- Cl5 Mn4 N1 (space group I4̄): r2SCAN+U theoretical band gap E_g 2.58 eV
- Cd1 Mg3 S4 (space group Cmmm): r2SCAN+rVV10 theoretical band gap E_g 2.19 eV
- Al2 Hg1 Se4 (space group I4̄2m): hybrid DFT (HSE06) theoretical band gap E_g 2.25 eV
- Cl8 Mn2 Na3 (space group C2/c): hybrid DFT (HSE06) theoretical band gap E_g 1.39 eV
- LiAuO2 (space group I4122): hybrid DFT (HSE06) theoretical band gap E_g 3.24 eV
- S1 Sb2 Se2 (space group Pnma): HSEsol theoretical band gap E_g 1.55 eV [measured: S1 Sb2 Se2 (alloy, Pnma): band gap 1.25 eV (nanostructure, optical absorption)]
- Be1 Lu1 Si2 Yb1 (space group Cmmm): DFT (r2SCAN) theoretical band gap E_g 0.00 eV
- Eu1 O4 Sc2 (space group Cmcm): DFT (r2SCAN) theoretical band gap E_g 0.00 eV
- Dion–Jacobson layered perovskite CsSr₂Nb₃O₁₀: hybrid DFT (HSE06) theoretical band gap E_g 2.89 eV
- H7 N1 Si2 (space group P2₁): hybrid DFT (HSE06) theoretical band gap E_g 5.78 eV
- KLa2Cu2As3 (space group R-3m): DFT (r2SCAN) theoretical band gap E_g 0.00 eV
- Co1 Si1 Ta4 (space group P4/mcc): DFT (r2SCAN) theoretical band gap E_g 0.00 eV
- Ba1 O5 Si2 (space group Pnma): DD-RSH-CAM with spin-orbit coupling theoretical band gap E_g 9.14 eV
- SrBr₂·2H₂O (space group C2/m): hybrid DFT (HSE06) theoretical band gap E_g 5.73 eV
- K4MgBeSi4O12 (space group I-4): DFT (r2SCAN) theoretical band gap E_g 3.84 eV
- Co1 La2 Ni1 O6 (space group P2₁/c): r2SCAN+U theoretical band gap E_g 0.00 eV
- Bi1 O3 Rb1 (space group Cmmm): hybrid DFT (HSE06) theoretical band gap E_g 0.00 eV
- Cs1 Ga1 O2 (space group C2/c): hybrid DFT (HSE06) theoretical band gap E_g 4.70 eV
- Al1 Ca1 Ge1 H1 (space group P3m1): hybrid DFT (HSE06) theoretical band gap E_g 1.00 eV
- Ba1 Bi2 Te4 (space group I4̄2d): hybrid DFT (HSE06) theoretical band gap E_g 0.62 eV
- Ba3 F18 Sc4 (space group R3), without spin polarization: DFT (r2SCAN) theoretical band gap E_g 7.05 eV
- Bi2 Li1 Na2 Sc1 (space group P4̄m2): r2SCAN+rVV10 theoretical band gap E_g 1.27 eV
- Br6 Cs2 Ga1 Sb1 (space group Fm3̄m): hybrid DFT (HSE06) theoretical band gap E_g 0.50 eV
- Cl6 Cu2 Ti1 (space group R3̄): hybrid DFT (HSE06) theoretical band gap E_g 2.03 eV